Task: estimate the DFT-HSE06 result for γ-PbCsI3 (under uniaxial strain of -2.4% in the [100] direction).
Answer: unit-cell parameter a 10.56 Å, b 4.895 Å, c-axis lattice parameter 18.22 Å, volumetric mass density 5.082 g/cc, average nearest-neighbor distance 3.336 Å and minimum distance from Cs to its nearest neighbors 3.951 Å
Measurements on PbCsI3 (Pnma) find a = 10.45, b = 4.796, c = 17.76 Å (single crystal, 295 K, single-crystal X-ray diffraction, on the paper's own axes).

Q: What does DFT-PBEsol give for orthorhombic WScO4 (Cmmm)?
A: The wavenumber of the lowest-lying optical phonon at the Brillouin zone centre (negative if imaginary) is 115.1 cm-1.

Q: What does DFT-PBEsol give for Lu2C3N6 (R-3c)?
A: The mean high-frequency relative permittivity is 3.949, the directionally averaged long-wavelength refractive index is 1.987 and the birefringence Δn (ne − no) is 0.614.

Q: What does r²SCAN+D3(BJ) give for tetragonal SNF (P-42_1c) (at p = 4 GPa)?
A: The V/N is 12.4 Å3/atom.

Task: estimate the DFT-r2SCAN result for Ba2Cu3AgO4 (C2/m) (-2% uniaxial strain along [010]).
Answer: wavenumber of the lowest-lying optical phonon at the Brillouin zone centre (negative if imaginary) 20.97 cm-1, mean high-frequency relative permittivity 5.513 and directionally averaged long-wavelength refractive index 2.348

Q: What does DFT-HSE06 give for perovskite CaCsCl3?
A: The formation energy from the elements is -2.42 eV/atom.

Q: What does DFT-HSE06 give for orthorhombic Al3GaSb2Bi2 (Fmm2) (under uniaxial strain of -2% in the [010] direction)?
A: The V/N is 30.3 Å3/atom.

Task: estimate the DFT-PBEsol result for Sn2PbSi (P-6m2) (-3% uniaxial strain along [0001]).
Answer: strain-induced change in total energy 6.802 meV atom⁻¹ and uniaxial stress (+ tensile, − compressive) -2.361 GPa

Task: estimate the DFT-r2SCAN result for GaAl3As2Bi2 (Cm).
Answer: mean bond length at the Bi site for 4-fold coordination 2.685 Å

Q: What does DFT-HSE06 give for tetragonal GaIr2Nb (I4/mmm)?
A: The formation energy from the elements is -0.75 eV/atom.

Q: What does DFT (LDA) give for cubic IrPdHf2 (Fm-3m)?
A: The average DOS within approximately ±0.2 eV of the Fermi level is 0.792 states/eV per atom.

Task: estimate the vdW-DF3-opt1 result for Pb2SnI6 (R-3m).
Answer: formation energy from the elements -0.92 eV/atom

Task: estimate the DFT-r2SCAN result for B2 MnPd (Pm-3m) (-2.4% biaxial strain in the (001) plane) (remark: not the ground state).
Answer: average DOS within approximately ±0.2 eV of the Fermi level 0.367 states/eV per atom, average band velocity magnitude at EF 6.388 10⁵ m/s, spin polarisation near the Fermi level -25.09 %, maximum local spin moment 4.258 μB and mean in-plane stress σ∥ (positive = tensile) 1.067 GPa
Experiment gives unstrained MnPd (CuAuI type, P4/mmm) an ordered moment of 4.4 μB (for Mn, 298 K, neutron diffraction).

Q: What does LAK give for monoclinic NiPt2Co (P2/m) ((001) in-plane biaxial strain of +1.2%)?
A: The total magnetic moment per atom is 0.86 μB/atom.

Q: What does rev-vdW-DF2 give for Hf3Ni (P4/mmm)?
A: The formation energy from the elements is -0.24 eV/atom.

Task: estimate the DFT-r2SCAN result for V2Ir3In (P4/mmm).
Answer: V/N 14.7 Å3/atom

Q: What does DFT-r2SCAN give for rock-salt GaN (Fm-3m) (remark: doubtful: two programs disagree under PBEsol)?
A: The direction-averaged lattice contribution to the thermal conductivity at room temperature is 11.93 W m-1 K-1 and the isotopically pure lattice thermal conductivity κ_pure at room temperature, averaged over x, y and z is 12.00 W m-1 K-1.
As measured, GaN (wurtzite, P63mc) has a thermal conductivity of 2.25 W/(cm K) (300 K).

Task: estimate the r²SCAN+D3(BJ)-ATM result for ilmenite NbLiO3.
Answer: V/N 11.0 Å3/atom
In the lab, it shows a volume of 11.26 Å³/atom (diffraction).

Q: What does PET-OMAD-S (machine-learned potential) give for orthorhombic TiWSiGe (Pmm2) (remark: without LO-TO splitting)?
A: The highest phonon wavenumber at q = 0 (without LO–TO splitting) is 409 cm-1.

Q: What does PET-OMAD-S (machine-learned potential) give for Cs3KH4 (Pm-3m)?
A: The G_VRH is 7.82 GPa, the Hill Young's modulus EH is 19.49 GPa, the elastic modulus C11 is 28.82 GPa, the elastic modulus C12 is 4.81 GPa, the elastic modulus C44 is 5.83 GPa and the maximum zone-centre vibrational frequency of the computational cell is 641.4 cm-1.

Q: What does Stillinger-Weber (force field) give for orthorhombic ZnCd3Te3S (Pmm2) (under uniaxial strain of +2% in the [001] direction)?
A: The strain-induced change in total energy is 1.738 meV atom⁻¹ and the uniaxial stress (+ tensile, − compressive) is 0.934 GPa.

Q: What does DFT-PBEsol give for Ag2AlBS4 (I-4)?
A: The mh* (harmonic average over directions) is 0.838 m₀, the G_VRH is 23.88 GPa, the Hill Young's modulus EH is 65.70 GPa, the elastic modulus C11 is 115.6 GPa and the elastic modulus C12 is 76.61 GPa.

Q: What does DFT-PBEsol give for tetragonal Cu2YLa (P4/mmm)?
A: The (ρλ)_ab is 9.459 10⁻¹⁶ Ω m², the (ρλ)_c is 14.90 10⁻¹⁶ Ω m², the ν_VRH is 0.339, the polycrystalline longitudinal sound velocity is 3.844 km s⁻¹, the isotropic aggregate VS is 1.895 km s⁻¹ and the Debye temperature from elastic wave velocities is 227.8 K.

Q: What does MACE-MPA-0 (machine-learned potential) give for tetragonal Al3GaCu2 (P-4m2)?
A: The wavenumber of the lowest-lying optical phonon at the Brillouin zone centre (negative if imaginary) is 120.9 cm-1.

Task: estimate the DFT-r2SCAN result for trigonal CMn2 (P-3m1) (with the lattice vectors of CV2) (remark: without LO-TO splitting).
Answer: highest phonon wavenumber at q = 0 (without LO–TO splitting) 568 cm-1

Q: What does EAM (force field) give for orthorhombic Au5Ti (Cmmm) (at p = 10 GPa) (remark: without LO-TO splitting)?
A: The highest phonon wavenumber at q = 0 (without LO–TO splitting) is 220 cm-1.

Task: estimate the PET-OMAD-S+D3(BJ) (machine-learned potential) result for rhombohedral AlInZn3S6 (R3m).
Answer: wavenumber of the lowest-lying optical phonon at the Brillouin zone centre (negative if imaginary) 30.98 cm-1

Task: estimate the r²SCAN+D3(BJ)-ATM result for Cd3Mg3S2Se4 (P3m1).
Answer: CBM effective mass 0.19 m₀

Q: What does DFT-PBEsol give for tetragonal Al2GaFe3 (P4/mmm) ((001) in-plane biaxial strain of -2.4%)?
A: The V/N is 11.3 Å3/atom.

Task: estimate the DFT-r2SCAN result for tetragonal Nb2HfN (P4/nmm).
Answer: wavenumber of the lowest-lying optical phonon at the Brillouin zone centre (negative if imaginary) 69.84 cm-1

Task: estimate the MACE-MPA-0+D3(BJ) (machine-learned potential) result for rhombohedral Ga2Zn2O5 (R3m).
Answer: G_VRH 47.55 GPa, Hill Young's modulus EH 130.1 GPa, elastic modulus C11 227.1 GPa, elastic modulus C12 158.9 GPa, elastic modulus C13 106.7 GPa and elastic modulus C33 277.4 GPa

Q: What does PET-MAD-S 1.6 (machine-learned potential) give for trigonal PbSn3Cs4Sb4 (P3m1)?
A: The G_VRH is 10.62 GPa, the Hill Young's modulus EH is 27.15 GPa, the elastic modulus C11 is 38.30 GPa, the elastic modulus C12 is 10.47 GPa, the elastic modulus C13 is 15.26 GPa and the elastic modulus C33 is 26.50 GPa.